Calculated properties

TDDFT on the F centre (PBE0, in an embedded cluster) predicts that Li3OF (Pm-3m) has a mean energy of the F centre's absorption band by TDDFT of 5.09 eV, a photon energy of the lowest part of the F centre's band by TDDFT of 5.09 eV and a splitting of the F centre's band by TDDFT of 0.00 eV.

DFT (r2SCAN) predicts that Rh5Ge3 (Pbam, no. 55) has a volume of 14.2 Å³/atom.

DFT (r2SCAN) gives CaMgCdP2 (P3m1, no. 156) a calculated least direct gap of 1.76 eV.

DFT (PBEsol) gives ScHfOs2 (Fm-3m, no. 225) a formation energy of -0.51 eV/atom.

DFT (r2SCAN) gives Ti3Ru3AlPb (I4/mmm, no. 139) (no spin) a density of 8.79 g/cm³, a cohesive energy of 5.52 eV/atom and a states at Fermi level of 0.519 per eV per atom.

LDA against the same mixture relaxed again gives TlZr2S4 (P21/m, no. 11) (compare: mixture) an energy in LDA above the mixture of its competing phases of -10 meV per atom.

HSEsol predicts that Li6TlSn8Br24 (C2, no. 5) has a volume of 31.3 Å³/atom.

DFT (r2SCAN) predicts that K3Fe2Co10As36 (P-1) has a shear modulus of 97 GPa and a Young's modulus of 229 GPa.

hybrid DFT (HSE06) predicts that BiAs3O6 (P21212) has a calculated least direct gap of 3.22 eV.

DFT (r2SCAN) gives HfO2 (Pnma) a formation energy of -3.67 eV/atom. Experiment gives HfO2 (phase not stated) a formation enthalpy of -271 kcal/mol (298 K).

DFT (PBEsol) gives CaVO3 (R-3c, no. 167) a formation energy of -2.84 eV/atom.

r2SCAN (on a learned potential's structures, which DFT didn't relax again where its forces were small, with any size correction from that potential's own relaxations) predicts that brannerite-type zinc metavanadate (ion: O, by: vacancy, directions: 1) has a migration barrier for O by vacancies along the easiest path of 1.60 eV.

DFT (r2SCAN) gives the SrNiIn4 (010) surface (Cmcm, no. 63) (no spin) a surface energy of 0.78 J/m2.

the study of doping limits (r2SCAN, against HSE06's band edges) gives Ra2BaTe3 (P-3m1, no. 164) a p-type doping limit above the valence-band top of -0.24 eV, a n-type doping limit below the conduction-band bottom of -1.20 eV and a higher doping limit of -0.24 eV.

DFT (r2SCAN) gives the PbCu4Au3O12 (101) surface (P2, no. 3) a surface energy of 0.91 J/m2.

DFT (r2SCAN) predicts that Sc3C2Cl (P63/mmc) has a bulk modulus of 109 GPa.

hybrid DFT (HSE06) predicts that LiTlCd2Se4 (I-42m, no. 121) has a calculated least direct gap of 1.54 eV.

HSE06, as a correction to r2SCAN+rVV10 gives the Ag2CdSiTe3S (221) surface (Cm, no. 8) (remark: a learned potential puts a cut that couldn't be used 0.07 J/m² lower) an ionisation energy by HSE06 of 5.45 eV and an electron affinity by HSE06 of 4.15 eV.

r2SCAN+rVV10 predicts that Cu4Hf3S8 (P4332, no. 212) has a net magnetic moment of 0.00 μB/atom.

DFT (r2SCAN) predicts that BaBe3O4 (P-62c) has a density of 4.39 g/cm³, an energy above competing phases of 9 meV/atom and a cohesive energy of 6.04 eV/atom.

hybrid DFT (HSE06) gives Ni3V2O8 (nickel orthovanadate) (P21/c, no. 14) a calculated band gap of 4.16 eV. Measurements on Ni3V2O8 (Kagome staircase, commensurate antiferromagnetic state, Cmce) find a band gap of 2.35 eV (single crystal, 1.6 K, optical absorption).

HSEsol gives Zn4Ta2O9 (P-3c1, no. 165) a formation energy of -2.23 eV/atom.

DFT (r2SCAN) predicts that AcRhAsO (P4/nmm, no. 129) (remark: the magnetic order is undecided) has a largest atomic moment of 0.32 μB, a magnetisation of 0.06 T, a size of the spin polarisation at Fermi level of 27 % and a lead of parallel spins over the best other order of 0.0 meV per magnetic atom.

r2SCAN+U, scaled to measurement predicts that CaBiMgO2(AsO4) (Pnma) has an energy of Mn²⁺'s emission from r2SCAN+U of 1.65 eV.

the study of doping limits (r2SCAN, against HSE06's band edges) gives MgZn2O3 (Immm, no. 71) a p-type doping limit above the valence-band top of 0.52 eV and a n-type doping limit below the conduction-band bottom of 0.18 eV.

DFT (r2SCAN) gives SrIn2Pb4 (P-1, no. 2) a bulk modulus of 37 GPa.

hybrid DFT (HSE06) gives wadeite-type K2HfSi3O9 a formation energy of -2.96 eV/atom.

r2SCAN+rVV10 predicts that CrMoO6 (P-1, no. 2) has a net magnetic moment of 0.00 μB/atom.

hybrid DFT (HSE06) gives PdP2 (C2/c) a calculated least direct gap of 1.44 eV, a density of 5.57 g/cm³ and an energy above competing phases of -205 meV/atom. Experimentally, it has a density of 5.638 g/cm³ (x-ray).

DFT (r2SCAN) gives Ti2Co3Ni3 (Pmmm) a largest atomic moment of 1.26 μB, a magnetisation of 0.33 T, a size of the spin polarisation at Fermi level of 79 % and a lead of parallel spins over the best other order of 18 meV per magnetic atom.

DFT (r2SCAN) predicts that Sc2GeTe (R-3m, no. 166) has a density of 5.15 g/cm³, an energy above competing phases of 20 meV/atom, a cohesive energy of 4.73 eV/atom and a states at Fermi level of 0.13 per eV per atom.

hybrid DFT (HSE06) predicts that CuZn5S5Br (Pmc21, no. 26) has a calculated least direct gap of 2.14 eV.